Computed values

Within DFT-r2SCAN, RhNiAg$_2$Al$_4$ [Imm2] is found to have a cell volume per atom of 14 Å3/atom.

Zr8OsRu [P-1] (+1.6% uniaxial strain along [001]) was studied in PET-OMat-S (machine-learned potential), where its cell volume per atom equals 21 Å3/atom.

Within DFT-PBEsol, SrCuTeO$_6$ [P$\bar{3}$1c] (+1.6% (0001) biaxial strain) is found to have a cell volume per atom of 14 Å3/atom.

Within DFT-PBEsol, Bi$_3$As$_5$Te$_6$ [Pm] (+2% (001) biaxial strain) is found to have a cell volume per atom of 29 Å3/atom.

kotulskite (PdTe) [P63/mmc] was studied in HSEsol, where its cell volume per atom equals 21 Å3/atom. When it is measured, the volume is 21.17 Å³/atom (diffraction).

Ni$_8$Zn$_5$HgGe$_2$ [Cmmm] (+0.8% (001) biaxial strain) was studied in DFT-r2SCAN, where its cell volume per atom equals 12 Å3/atom.

Mg$_2$AgAuO$_4$ [Cmmm] was studied in DFT-PBEsol, where its cell volume per atom equals 12 Å3/atom.

Pt$_2$Si$_3$ [P6$_3$/mmc] (+1% (10$\bar{1}$0) biaxial strain) was studied in DFT-r2SCAN, where its cell volume per atom equals 16 Å3/atom.

Within r2SCAN+rVV10, TiSnPtTe$_6$ [Cm] (-3.6% (010) biaxial strain) is found to have a cell volume per atom of 28 Å3/atom.

TlPbCl$_3$ (thallium lead trichloride) [Pnma] was studied in DFT-PBEsol, where its cell volume per atom equals 28 Å3/atom.

Within DFT-HSE06, CuTa$_3$Nb$_2$Ru$_6$ [P4mm] is found to have a cell volume per atom of 15 Å3/atom.

Ni$_3$Te$_2$ [Cmcm] was studied in DFT-PBEsol, where its cell volume per atom equals 16 Å3/atom. Experimentally, Ni3Te2 (P21/m) has a volume of 17.41 Å³/atom (diffraction).

Within DFT-PBEsol, Sc$_2$PdAl$_4$Ge$_2$ [I4/mmm] is found to have a cell volume per atom of 18 Å3/atom.

AgAlS$_2$ (silver aluminum sulfide) [Ama2] was studied in PET-OMAD-S (machine-learned potential), where its cell volume per atom equals 21 Å3/atom. When AgAlS2 (P3m1) is measured, the volume is 18.14 Å³/atom (diffraction).

Within PET-OMat-S (machine-learned potential), Ga$_3$In$_3$P$_2$Sb$_4$ [Cm] (-1.5% (001) biaxial strain) is found to have a cell volume per atom of 29 Å3/atom.

Hf2ZrGeS8 [Cmmm] was studied in DFT-r2SCAN, where its cell volume per atom equals 22 Å3/atom.